Computed values

compound  symmetry  case  theory  remark  result  lab value
rock-salt BaSe  -  -  GGA-PBEsol  -  modulus of rigidity (Hill average) 22.80 GPa; E$_{VRH}$ 57.56 GPa; elastic tensor component C$_{11}$ 93.53 GPa; elastic tensor component C$_{12}$ 13.78 GPa; elastic tensor component C$_{44}$ 15.40 GPa  -
Re$_3$Ir  I4/mmm  (001) in-plane biaxial strain of +2%, no out-of-plane cell relaxation  GGA-PBE  -  density of states within about 0.2 eV of the Fermi energy 0.807 states/eV per atom; avg. Fermi velocity v$_F$ 5.371 10⁵ m/s; energy relative to the unstrained structure 29.33 meV per atom; half-trace of the in-plane stress tensor (compression negative) 15.03 GPa  -
MgZnGe$_2$O$_6$  R3  +3% (0001) biaxial strain  GGA-PBEsol  -  volume per atom 10 Å³/atom  -
MgSiN$_2$  P3m1  -  r²SCAN  without LO-TO splitting  top zone-centre optical mode 1061 cm-1  MgSiN2 (wurtzite-derived orthorhombic, Pna21): highest zone-centre phonon = 1026 cm⁻¹ (powder, Raman)
rutile SnO2  P42/mnm  +1.5% uniaxial strain along [001], other dimensions held  rigid-ion Morse (force field)  -  lowest zone-center optical phonon frequency (negative if imaginary) 169.8 cm-1  -
Ag$_2$CuIn  P4/mmm  -  MACE-MPA-0 (machine-learned potential)  -  ΔE$_f$ 0.0 eV per atom  -
Sr$_2$IrCrO$_6$  P4/mmm  -  PBE+U  -  ΔE$_f$ -2.3 eV per atom  -
ordered AlP$_{0.75}$As$_{0.25}$  R3m  +2.25% shear, axes [1$\bar{1}$00] and [0001]  BLYP  -  hole effective mass (harmonic mean over directions) 0.339 m0; energy relative to the unstrained structure 1.512 meV per atom; shear stress τ 0.955 GPa  -
Cr3GaB4  Pmmm  +3.6% biaxial strain in the (001) plane  GGA-PBE  -  density of states within about 0.2 eV of the Fermi energy 0.612 states/eV per atom  -
PbZrBr$_6$  -  nanosheet, isotropic in-plane strain of -3%  HSE06@PBE  -  theoretical band gap 3.9 eV  -
L21 MnNi$_2$Sb  -  -  GGA-PBEsol  -  density of states within about 0.2 eV of the Fermi energy 0.545 states/eV per atom; avg. Fermi velocity v$_F$ 4.568 10⁵ m/s; spin polarization around the Fermi energy -9.41 %; elastic tensor component C$_{11}$ 161.1 GPa; elastic tensor component C$_{12}$ 161.9 GPa; elastic tensor component C$_{44}$ 83.36 GPa  -
cubic ScN  -  under an applied pressure of 15 GPa  LDA  -  volume per atom 10 Å³/atom  ScN (Fm-3m) at ambient pressure: volume = 11.46 Å³/atom (diffraction)
ordered Hg$_{0.5}$Zn$_{0.5}$S  P6$_3$mc  ε_[1$\bar{1}$00] = +0.75%, uniaxial  r²SCAN  -  average transverse strain -0.247 %  -
ordered Sn$_{0.375}$Si$_{0.625}$  C2/c  -3.6% strain along the [100] axis, no transverse cell relaxation  PBE0@PBE  -  theoretical band gap 1.3 eV  -
Na$_8$MnO$_6$  P6$_3$cm  -  PBE+U  -  lattice constant a 6.344 angstrom; lattice parameter c 12.87 angstrom  -
TiPdSi$_2$  Pmn2$_1$  ε_[001] = -0.5%, uniaxial  PET-MAD-S 1.6 (machine-learned potential)  -  volume per atom 14 Å³/atom  -
MnFe2Ni9  P4/mmm  +0.8% biaxial strain in the (001) plane  GGA-PBEsol  -  volume per atom 11 Å³/atom  -
SnSi$_6$Ge$_7$  C2  -0.5% (100) biaxial strain  HSE06@PBE  -  theoretical band gap 1.0 eV  -
TiO$_2$ (anatase)  -  -1.2% (001) biaxial strain  GFN1-xTB (tight binding)  -  volume per atom 10 Å³/atom  unstrained TiO2 (I41/amd): volume = 11.35 Å³/atom (298 K, diffraction)
MoFePtNi  P4mm  -  LAK  -  density of states within about 0.2 eV of the Fermi energy 0.668 states/eV per atom; avg. Fermi velocity v$_F$ 3.845 10⁵ m/s; spin polarization around the Fermi energy 0.25 %; largest on-site spin moment 3.262 Bohr magnetons  -
WMo$_6$C$_7$  Cm  -  PET-OMat-S (machine-learned potential)  -  modulus of rigidity (Hill average) 232.7 GPa; E$_{VRH}$ 571.4 GPa  -
ordered WS$_{0.75}$Se$_{1.25}$  Cm  Cm atomic arrangement with 50% mixed pairs  GFN1-xTB (tight binding)  -  theoretical band gap 1.5 eV  -
Co4NiGe  P-6m2  -  GGA-PBEsol  -  density of states within about 0.2 eV of the Fermi energy 1.329 states/eV per atom; spin polarization around the Fermi energy -59.55 %; largest on-site spin moment 1.494 Bohr magnetons  -
In$_2$GaAlAs$_4$  Cm  -  PET-MAD-S 1.6+D3(BJ) (machine-learned potential)  -  volume per atom 25 Å³/atom  -